Calculated properties

When tetragonal GdRu₄Ga₈ (space group I4/mmm) is calculated with PET-OMat-S (machine-learned potential), the volume is 16.3 Å³/atom.

When rhombohedral In₅N₂As₃ (space group R3m) (+1.6% uniaxial strain along [0001], other dimensions held) is calculated with LDA, the density of states within about 0.2 eV of the Fermi level is 0.162 states/eV per atom.

When monoclinic ordered PtNiGa₁.₅Al₁.₅ (space group Pm) is calculated with PBE, the formation energy is -0.64 eV/atom.

We ran PET-OMat-S (machine-learned potential) on In4S3Te3 (space group C2/m) (remark: doubtful: it includes the strain energy of another functional's geometry) and found that its formation energy is -0.32 eV/atom.

We ran r2SCAN on rhombohedral ordered Ta₀.₂₅Nb₀.₇₅N (space group R-3m) and found that its volume is 10.7 Å³/atom.

We ran PBE on orthorhombic Fe₃Co (space group Cmmm) (+3% uniaxial strain along [010], other dimensions held) and found that its density of states within about 0.2 eV of the Fermi level is 0.665 states/eV per atom, its mean Fermi velocity is 3.703 10⁵ m/s, its spin polarisation near the Fermi level is -31.14 %, its largest spin moment on one atom is 2.573 μB and its uniaxial stress, positive in tension is 8.152 GPa.

We ran r2SCAN on Ti2NbTa2C5 (space group R3m) (at 3 GPa) and found that its calculated band gap is 0.00 eV.

When Pt3CoNi8 (space group Pmmm) is calculated with PBEsol, the volume is 11.7 Å³/atom.

We ran PBE+D3(BJ) on monoclinic ordered Cd₀.₅Zn₀.₅ClBr (space group Cm) (+1% biaxial strain in the (100) plane) (remark: doubtful) and found that its hole mass (harmonic mean over directions) is 1.166 m_e.

As measured, TiHfO4 (Pbcn) has a density of 7.21 g/cm³. We ran PBE on TiHfO4 (space group Pmma) and found that its density is 2.930 g/cm³, its mean distance to the nearest neighbour is 1.859 Å, its lattice constant a is 6.133 Å, its lattice constant b is 6.165 Å, its lattice constant c is 8.704 Å and its mean distance from the Hf site to its 4 nearest neighbours is 1.944 Å.

When rock-salt InN (space group Fm-3m) (+2.25% shear strain between [110] and [001]) is calculated with SCAN, the energy relative to the unstrained cell is 2.512 meV/atom and the shear stress is 2.793 GPa.

We ran PBE+D3(BJ) on CdSnS2 (space group R3m) and found that its bulk modulus is 26 GPa.

Measurements on unstrained CsO2 (I4/mmm) find a volume of 24.55 Å³/atom (diffraction). When tetragonal CsO2 (space group I4/mmm) (+1% biaxial strain in the (001) plane) is calculated with SCAN, the volume is 23.2 Å³/atom.

When monoclinic ordered Ga₀.₅Al₀.₅Sb (space group Cm) (+2.4% uniaxial strain along [100]) is calculated with PBEsol, the longest distance from Ga to its first shell of neighbours is 2.689 Å and the mean transverse strain is -0.503 %.

When tetragonal Ta₃Zr₂C₅ (space group I4/mmm) is calculated with LAK, the density of states within about 0.2 eV of the Fermi level is 0.269 states/eV per atom.

We ran LDA on WVO4 (space group P21/c) and found that its calculated band gap is 0.00 eV.

When trigonal GaBNP (space group P3m1) (at 5 GPa) is calculated with PBE, the shear modulus (Hill average) is 120.6 GPa, the Young's modulus (Hill average) is 294.5 GPa, the elastic constant C11 is 363.0 GPa, the elastic constant C12 is 87.24 GPa and the elastic constant C13 is 56.82 GPa.

When an isolated sheet of gallium telluride (GaTe) is calculated with PBE, the ionization potential is 5.29 eV.

We ran PBE on SiGe3N4O2 (space group P1) (-1.6% uniaxial strain along [010]) and found that its volume is 13.6 Å³/atom.

We ran PET-OMAD-S (machine-learned potential) on tetragonal Ga₂NAs (space group P-4m2) (+2.25% shear strain between [100] and [001]) and found that its energy relative to the unstrained cell is 1.911 meV/atom and its shear stress is 1.577 GPa.

We ran PBEsol on monoclinic ordered Ta₀.₂₅Nb₀.₇₅O₂ (space group C2/m) (at 5 GPa) and found that its volume is 11.4 Å³/atom.

We ran PBEsol on monoclinic ordered AlP₀.₂₅As₀.₅Sb₀.₂₅ (space group Cm) and found that its bulk modulus is 69 GPa.

In the lab, unstrained NiCl2 (R-3m) shows an ordered moment of 2.11 μB (for Ni). When CdCl2-type nickel chloride (+2% biaxial strain in the (0001) plane, other dimensions held) is calculated with LDA (VWN), the largest spin moment on one atom is 1.421 μB.

When TaO2F (space group P42/mmc) (-1.5% biaxial strain in the (001) plane) is calculated with PBE, the volume is 14.9 Å³/atom.